HSE gives Nb6Cu7 [R-3m, rhombohedral] (using the Nb6Pt7 cell parameters) a calculated band gap Eg of 0.0 eV.

vdW-DF2 predicts that Sn4Cd2S3Te3 [P2/m, monoclinic] (using the Sn4Ge2S3Te3 cell parameters) has a calculated band gap Eg of 0.0 eV.

HSE gives La4Pd5In [P4/mmm, tetragonal] a calculated band gap Eg of 0.0 eV.

DD-RSH-CAM predicts that CsKTeF6 [P312, trigonal] (+3.6% [0001]/[11-20] shear strain) has a calculated band gap Eg of 8.5 eV.

revPBE0 predicts that KNbO3 [Amm2] (+4.5% shear strain between [001] and [100]) (remark: doubtful: the cells may differ in a second way, such as a distortion that only some of them made, so their differences needn't come from the stated change) has a calculated band gap Eg of 4.5 eV.

In experiments on RuMo3 (phase not stated), the band gap is 0 eV (a metal, no gap). r²SCAN gives RuMo3 [P21/m] a calculated band gap Eg of 0.0 eV.

DFT-LDA gives Ag2HfSO6 [Fm-3m, cubic] a calculated band gap Eg of 1.8 eV.

PBEsol+SOC predicts that W2Pd3Pt3 [C222] has a calculated band gap Eg of 0.0 eV.

HSEsol predicts that PtCo3Ni [R3m] (+0.75% uniaxial strain along [010]) has a calculated band gap Eg of 0.0 eV.

HSEsol predicts that Pb3Zn3S2Se4 [Cm, monoclinic] has a calculated band gap Eg of 1.5 eV.

optB88-vdW predicts that C22H12N2O2S [P-1] (at 4 GPa) has a calculated band gap Eg of 0.6 eV.

HSE12+SOC predicts that C3H3IN2O3 [P21/m, monoclinic] has a calculated band gap Eg of 4.1 eV.

MN15 predicts that CaMg2CdSe4 [Fmmm] has a calculated band gap Eg of 3.6 eV.

HSE gives Cd3HgZn4Se8 [R3m, rhombohedral] a calculated band gap Eg of 1.2 eV.

HSE gives Ru5Co2 [C2/m, monoclinic] (parallel spin alignment) a calculated band gap Eg of 0.0 eV.

In the lab, unstrained Ca2SnO4 (Pbam) shows a band gap of 5.05 eV. HSE predicts that calcium orthostannate [Pbam, orthorhombic] (ε_biax = +2% in the (100) plane) has a calculated band gap Eg of 4.4 eV.

HSE predicts that La2CoPtC [P4/mmm, tetragonal] has a calculated band gap Eg of 0.0 eV.

HSE gives KMnF2Cl2 [P4/mmm] a calculated band gap Eg of 0.0 eV.

When Ti3Ir (Pm-3n) is measured, the band gap is 0 eV (a metal, no gap). OFR2 predicts that A15 Ti3Ir [Pm-3n] has a calculated band gap Eg of 0.0 eV.

BEEF-vdW gives MgCuZn2O4 [I-42m, tetragonal] (under 2 GPa pressure) a calculated band gap Eg of 0.0 eV.

HSE gives Li4Bi2Al2Se3S5 [P1, triclinic] (using the Li4Tl2Al2Se3S5 cell parameters) a calculated band gap Eg of 1.8 eV.

Experimentally, unstrained CuGaO2 (phase not stated) has an optical gap of 3.6 eV (direct absorption edge, at F and L points). GW (G₀W₀@PBEsol) predicts that 2H-copper gallium oxide (uniaxial strain ε = +2% along [0001]) has a calculated band gap Eg of 1.9 eV.

PBEsol+DMFT predicts that Ti2CoSi2 [P4/mbm] has a calculated band gap Eg of 0.0 eV.

HSE06+D3 predicts that C4Cl3CoO4Si [R3, rhombohedral] has a calculated band gap Eg of 5.4 eV.